Computed values

r²SCAN gives InGa2 (space group I4/mmm) a D(E) averaged from about 0.2 eV below to about 0.2 eV above E_F of 0.399 states/eV per atom, a Fermi velocity averaged over the Fermi surface of 14.01 10⁵ m/s, an elastic tensor component C11 of 42.56 GPa, an elastic tensor component C12 of 49.28 GPa, an elastic tensor component C13 of 53.65 GPa and an elastic tensor component C33 of 50.94 GPa.
r²SCAN predicts that CuHfF6 (space group No. 166) (using the HfAgF6 cell parameters) has a D(E) averaged from about 0.2 eV below to about 0.2 eV above E_F of 0.523 states/eV per atom, a spin polarization near the Fermi level of -100 % and a maximum local spin moment of 0.814 Bohr magnetons.
HSE06 gives Nb2Ru (space group P-3m1) a D(E) averaged from about 0.2 eV below to about 0.2 eV above E_F of 0.306 states/eV per atom.
PBEsol gives RuCr3Mn2Ta2 (space group No. 47) (remark: doubtful) a D(E) averaged from about 0.2 eV below to about 0.2 eV above E_F of 0.691 states/eV per atom, a spin polarization near the Fermi level of 50.37 %, a Hill shear modulus of 108.8 GPa, an E_VRH of 276.7 GPa, a maximum local spin moment of 2.882 Bohr magnetons and a Poisson's ratio (Voigt–Reuss–Hill average) of 0.271.
r²SCAN predicts that NiAs-type SnPt (under biaxial strain of +2.25% in the (11-20) plane, other dimensions fixed) has a D(E) averaged from about 0.2 eV below to about 0.2 eV above E_F of 0.383 states/eV per atom, a Fermi velocity averaged over the Fermi surface of 9.457 10⁵ m/s, an energy difference ΔE with respect to the unstrained lattice of 20.28 meV atom⁻¹ and a mean in-plane normal stress in the tension-positive convention of 6.746 GPa.
LDA gives NiPd5Ge4 (space group No. 6) (+1.5% [100] uniaxial strain, lateral dimensions fixed) a D(E) averaged from about 0.2 eV below to about 0.2 eV above E_F of 0.211 states/eV per atom.
rev-vdW-DF2 gives Ge5SiC4 (space group No. 160) a D(E) averaged from about 0.2 eV below to about 0.2 eV above E_F of 0.292 states/eV per atom.
TASK predicts that Pd3Sc2Y (space group No. 123) (+1.6% (001) biaxial strain) has a D(E) averaged from about 0.2 eV below to about 0.2 eV above E_F of 0.549 states/eV per atom.
MVS predicts that Pd2CoTi2Si4 (space group No. 164) (using the Ti2CoNi2Si4 cell parameters) has a D(E) averaged from about 0.2 eV below to about 0.2 eV above E_F of 0.531 states/eV per atom.
PBEsol gives Nb3TiB4 (space group No. 25) a D(E) averaged from about 0.2 eV below to about 0.2 eV above E_F of 0.277 states/eV per atom, a Hill shear modulus of 206.8 GPa, an E_VRH of 491.7 GPa, a Poisson's ratio (Voigt–Reuss–Hill average) of 0.189, a polycrystalline longitudinal sound velocity of 8.793 km/s and an aggregate shear-wave velocity V_S of 5.445 km/s.
BEEF-vdW gives Zr2Al2Se3S3 (space group No. 6) (using the Sc2Zr2Se3S3 cell parameters) a D(E) averaged from about 0.2 eV below to about 0.2 eV above E_F of 0.390 states/eV per atom.
rMS-RPBEl gives Zn2Co2ZrHf (space group No. 38) (applied [010]–[100] shear of +4.5%) a D(E) averaged from about 0.2 eV below to about 0.2 eV above E_F of 0.558 states/eV per atom.
MS2 gives rock-salt HgO (space group Fm-3m) (at 4 GPa) a D(E) averaged from about 0.2 eV below to about 0.2 eV above E_F of 0.377 states/eV per atom and a Fermi velocity averaged over the Fermi surface of 3.256 10⁵ m/s.
r²SCAN predicts that SnInAg (space group No. 216) has a D(E) averaged from about 0.2 eV below to about 0.2 eV above E_F of 0.378 states/eV per atom, a Fermi velocity averaged over the Fermi surface of 12.06 10⁵ m/s, a Hill shear modulus of 13.35 GPa, an E_VRH of 37.39 GPa, an elastic tensor component C11 of 77.33 GPa and an elastic tensor component C12 of 54.67 GPa.
PBEsol predicts that CoPt (space group Amm2) has a D(E) averaged from about 0.2 eV below to about 0.2 eV above E_F of 0.894 states/eV per atom, a spin polarization near the Fermi level of -62.80 % and a maximum local spin moment of 1.888 Bohr magnetons. As measured, CoPt (P4/mmm) has an ordered moment of 1.7 μB (for Co, on a powder).
PBEsol gives SnPtLi (space group No. 216) a D(E) averaged from about 0.2 eV below to about 0.2 eV above E_F of 0.458 states/eV per atom, a Fermi velocity averaged over the Fermi surface of 8.508 10⁵ m/s, a Hill shear modulus of 15.43 GPa, an E_VRH of 43.77 GPa, an elastic tensor component C11 of 109.4 GPa and an elastic tensor component C12 of 78.72 GPa.